Simulation summary

Q: What does HSE06 give for orthorhombic perovskite CaTiO<sub>3</sub>?
A: The calculated E<sub>g</sub>^dir is 3.92 eV.
In the lab, it shows a smallest direct gap of 3.5 eV (orthorhombic perovskite, Gamma-Gamma, approximate).

Task: estimate the HSE06 result for AgBiPtS2 (Cmc21).
Answer: calculated E<sub>g</sub>^dir 0.76 eV and calculated electronic band gap E<sub>g</sub> with SOC included 0.16 eV

Q: What does HSE06 give for Ba5Bi2O2 (P4/mmm)?
A: The calculated E<sub>g</sub>^dir is 0.72 eV and the calculated electronic band gap E<sub>g</sub> with SOC included is 0.17 eV.

Q: What does HSE06 give for FeSi2 (Cmce)?
A: The calculated E<sub>g</sub>^dir is 1.70 eV.
Experimentally, it has a smallest direct gap of 0.89 eV (beta-FeSi2, single crystal, 80 K, photoconductivity).

Task: estimate the HSE06 result for Mn7Si3O14 (P21).
Answer: calculated E<sub>g</sub>^dir 2.20 eV

Q: What does r²SCAN+U give for SrCu<sub>2</sub>O<sub>3</sub> (Cmmm, orthorhombic)?
A: The calculated E<sub>g</sub>^dir is 1.90 eV.

Task: estimate the HSE06 result for Ag<sub>2</sub>Ga<sub>2</sub>Te<sub>3</sub>S (C2, monoclinic).
Answer: calculated E<sub>g</sub>^dir 1.43 eV and calculated electronic band gap E<sub>g</sub> with SOC included 1.29 eV

Q: What does HSE06 give for rucklidgeite (PbBi<sub>2</sub>Te<sub>4</sub>) (R-3m, rhombohedral)?
A: The calculated E<sub>g</sub>^dir is 0.94 eV.

Task: estimate the HSE06 result for Bi2Se3 (C2/m).
Answer: calculated E<sub>g</sub>^dir 0.88 eV
When Bi2Se3 (tetradymite, R-3m) is measured, the band gap is 0.27 eV (298 K).

Task: estimate the HSE06 result for Sc<sub>4</sub>Hf<sub>3</sub>O<sub>12</sub> (P-1, triclinic).
Answer: calculated E<sub>g</sub>^dir 6.09 eV and calculated electronic band gap E<sub>g</sub> with SOC included 5.98 eV

Q: What does HSE06 give for Ag<sub>2</sub>BeSiTe<sub>4</sub> (I-4, tetragonal)?
A: The calculated E<sub>g</sub>^dir is 1.86 eV.

Q: What does HSE06 give for pyrochlore Tm<sub>2</sub>Sn<sub>2</sub>O<sub>7</sub> (remark: 4f levels left out)?
A: The calculated E<sub>g</sub>^dir is 4.51 eV.

Task: estimate the HSE06 result for BiSb<sub>3</sub>Se<sub>6</sub> (P2<sub>1</sub>/m, monoclinic).
Answer: calculated E<sub>g</sub>^dir 1.08 eV

Task: estimate the HSE06 result for Bi<sub>4</sub>Cu<sub>4</sub>Se<sub>9</sub> (Pnma, orthorhombic).
Answer: calculated E<sub>g</sub>^dir 1.02 eV and calculated electronic band gap E<sub>g</sub> with SOC included 0.51 eV

Task: estimate the HSE06 result for BeGeAsP (Cc, monoclinic).
Answer: calculated E<sub>g</sub>^dir 1.71 eV, calculated electronic band gap E<sub>g</sub> with SOC included 1.31 eV, ρ<sub>calc</sub> 4.21 g/cm³ and formation energy with respect to competing phases 4 meV/atom

Q: What does HSE06 give for CuBe<sub>2</sub>AlTe<sub>4</sub> (I-42m, tetragonal)?
A: The calculated E<sub>g</sub>^dir is 2.45 eV.